First-principles data

* Sb3AsS6 (space group Pmc21): diffusion Monte Carlo on cohesion (with LDA's fixed nodes) cohesive energy by diffusion Monte Carlo 3.03 eV per atom
* tetragonal LaNaNb2O7(103) surface (space group No. 119): r2SCAN surface energy 0.86 J/m2
* FePt2Be (space group I4/mmm): r2SCAN largest atomic moment 3.40 μB, magnetisation 0.89 T, size of the spin polarisation at Fermi level 18 %, lead of parallel spins over the best other order 92 meV per magnetic atom
* monoclinic AsRb2S3 (space group No. 14): diffusion Monte Carlo on cohesion (with LDA's fixed nodes, against r²SCAN) correction by diffusion Monte Carlo to the cohesive energy -0.02 eV per atom
* tetragonal Cu6NbO8 (space group No. 97): r2SCAN density 5.25 g/cm³, energy above competing phases 122 meV/atom, cohesive energy 4.62 eV/atom, states at Fermi level 0.32 per eV per atom
* orthorhombic O3RuY (space group No. 62): r2SCAN largest atomic moment 0.58 μB, magnetisation 0.00 T, lead of parallel spins over the best other order -9 meV per magnetic atom; vs experimental value: ordered moment 0.33 μB (for Ru, 1.7 K, neutron powder diffraction)
* monoclinic La2SnTe (space group No. 15): r²SCAN+rVV10 calculated band gap 0.00 eV
* triclinic TiV5(122) surface (space group No. 2): PBEsol work function 4.62 eV